r2SCAN+SOC run on rutile VO2 (No. 136), at 2.5 gigapascals finished: net magnetization = 0.3 μB/atom
LDA run on D03 Fe3Ga finished: electronic density of states near the Fermi level (within about 0.2 eV) = 0.930 states/eV per atom, mean magnitude of the group velocity on the Fermi surface = 2.191 10⁵ m/s, spin polarization near the Fermi level = -11.47 %, largest single-site spin moment (m_max) = 2.316 μB [observed: ordered moment 1.7 μB (for Fe)]